Computed values

Ag₂CoAl [P3m1], P = 2.5 GPa
functional: DFT (PBEsol)
net moment: 0.3 μB/atom

Pt₃Pb₂TeS [R3m], under uniaxial strain of -0.5% in the [0001] direction
functional: PET-OMAD-S (machine-learned potential)
remark: doubtful: it relaxed to a cell whose proportions differ from the given one's by over 8%
energy relative to the unstrained cell: 0.074 meV/atom
uniaxial stress, positive in tension: -0.192 GPa

InGaZnO₄ (IGZO) [R3m]
functional: HSEsol
calculated band gap: 2.9 eV
lab value: InGaZnO4 (R-3m): band gap = 3.5 eV (single crystal)

Na₆Cl₅I [Cmmm], +0.5% (001) biaxial strain
functional: DFT (PBEsol)
remark: doubtful
hole mass (harmonic mean over directions): 1.270 m_e

Na₃AlP₂ [C2/c], -1.5% (001) biaxial strain
functional: PET-OMat-S+D3(BJ) (machine-learned potential)
energy relative to the unstrained cell: 1.526 meV/atom
mean in-plane stress, positive in tension: -0.785 GPa

VNbO4 [Cmmm]
functional: AM05
density of states within about 0.2 eV of the Fermi level: 0.615 states/eV per atom
spin polarisation near the Fermi level: 84.84 %
largest spin moment on one atom: 1.556 μB

TiNb₂CN₂ [P6̄m2]
functional: DFT (PBEsol)
density of states within about 0.2 eV of the Fermi level: 0.676 states/eV per atom
Drude plasma energy (mean over directions): 4.222 eV
Drude plasma energy (in the basal plane): 4.436 eV
Drude plasma energy (along c): 3.757 eV
resistivity times mean free path, ρλ (mean over directions): 9.219 10⁻¹⁶ Ω m²
resistivity times mean free path, ρλ (in the basal plane): 8.179 10⁻¹⁶ Ω m²

Ba2TaIrO6 [P4/mmm], +4.5% biaxial strain in the (001) plane
functional: DFT (PBEsol)
density of states within about 0.2 eV of the Fermi level: 0.415 states/eV per atom
energy relative to the unstrained cell: 60.12 meV/atom
mean in-plane stress, positive in tension: 14.41 GPa

Pt3Fe [Cmmm]
functional: TPSS
density of states within about 0.2 eV of the Fermi level: 0.939 states/eV per atom
mean Fermi velocity: 3.881 10⁵ m/s
spin polarisation near the Fermi level: -33.65 %
largest spin moment on one atom: 3.126 μB
lab value: Pt3Fe (Cu3Au type, Pm-3m): ordered moment = 3.3 μB (for Fe, 0 K, saturation moment)

HfTaSnS6 [P3m1], at 3 GPa
functional: PBE+D3(BJ)
change in volume: -6.277 %

MnCoSe [F4̄3m]
functional: DFT-LDA
lowest optical phonon at the zone centre (negative if imaginary): 197.7 cm⁻¹

SrCaHfIrO₆ [I4̄], under uniaxial strain of +0.75% in the [100] direction
functional: DFT (PBEsol)
volume: 12 Å³/atom

MgReSbBi [I4/mmm], P = 2 GPa
functional: DFT (PBEsol)
lattice constant a: 4.266 Å
lattice constant c: 19.02 Å
density: 10.39 g/cm³
mean distance to the nearest neighbour: 2.897 Å
shortest distance from Re to its first shell of neighbours: 2.807 Å
longest distance from Re to its first shell of neighbours: 3.016 Å

L12 AuCu3 [Pm-3m], +1.6% biaxial strain in the (001) plane
functional: DFT (PBEsol)
volume: 13 Å³/atom
lab value: unstrained AuCu3 (Pm-3m): volume = 13.08 Å³/atom (diffraction)

VTe₂ (vanadium ditelluride), ultrathin sheet, lattice parameters set to MoTe₂ values
functional: DFT-LDA
largest spin moment on one atom: 0.612 μB

Pb2SSe [Pmm2]
functional: vdW-DF2
calculated band gap: 0.4 eV
lab value: PbS0.5Se0.5 (alloy, Fm-3m): band gap = 0.33 eV (300 K)

ScCrH₂ [Pmmm]
functional: r2SCAN meta-GGA
density of states within about 0.2 eV of the Fermi level: 0.288 states/eV per atom
mean Fermi velocity: 3.770 10⁵ m/s
spin polarisation near the Fermi level: -7.47 %
largest spin moment on one atom: 2.093 μB

YGaPb [P-62m]
functional: DFT (PBEsol)
remark: doubtful
density of states within about 0.2 eV of the Fermi level: 0.526 states/eV per atom

VSnS2Se2 [P3m1]
functional: r²SCAN+rVV10
net moment: 0.2 μB/atom

HfSSe [P3m1], shear strain of +3% between the [11̄00] and [112̄0] directions
functional: DFT-LDA
lowest optical phonon at the zone centre (negative if imaginary): 107.5 cm⁻¹

Hg2AsBr [P3m1]
functional: DFT (PBE)
lattice constant a: 4.221 Å
lattice constant c: 7.561 Å
density: 7.915 g/cm³
mean distance to the nearest neighbour: 2.796 Å

Sn₂ZnO₃ [P4/nmm]
functional: MACE-MPA-0+D3(BJ) (machine-learned potential)
volume: 17 Å³/atom

AlBP₂ [Pm], under uniaxial strain of +1% in the [001] direction
functional: DFT (PBE)
lattice constant a: 6.195 Å
lattice constant b: 3.523 Å
lattice constant c: 8.936 Å
density: 2.548 g/cm³
mean distance to the nearest neighbour: 2.092 Å
shortest distance from B to its first shell of neighbours: 1.974 Å

Li₃BiTe₃ [R3c]
functional: PBE0
calculated smallest direct gap: 3.204 eV

Ba₃ZrTi₂O₉ [Amm2], -1% (001) biaxial strain
functional: HSE06+D3(BJ)-ATM
calculated smallest direct gap: 3.706 eV

InGa6AlN8 [P-42m], -1.2% biaxial strain in the (001) plane
functional: DFT (PBE)
energy relative to the unstrained cell: 2.914 meV/atom
mean in-plane stress, positive in tension: -3.024 GPa

Ba₃Ti₂SnO₉ [Cmm2]
functional: LAK
remark: doubtful
hole mass (harmonic mean over directions): 1.211 m_e

ordered Ba₀.₂₅Ca₀.₇₅O [C2/m]
functional: MACE-MPA-0 (machine-learned potential)
lowest optical phonon at the zone centre (negative if imaginary): 97.53 cm⁻¹

Y₂O₃ (yttria) [R3̄c], -1.6% (112̄0) biaxial strain
functional: PET-OMat-S (machine-learned potential)
energy relative to the unstrained cell: 5.318 meV/atom
mean in-plane stress, positive in tension: -3.709 GPa

KFeTe₂ [C2/c]
functional: DFT (PBE)
largest spin moment on one atom: 2.888 μB

LaNi₂SnGe [I4mm]
functional: DFT (PBE)
density of states within about 0.2 eV of the Fermi level: 0.794 states/eV per atom

Ge₂As₂Te₅ [P3̄m1], P = 2 GPa
functional: r2SCAN meta-GGA
remark: doubtful: the gap is so narrow that the bands may be crossed or inverted
calculated smallest direct gap: 0.060 eV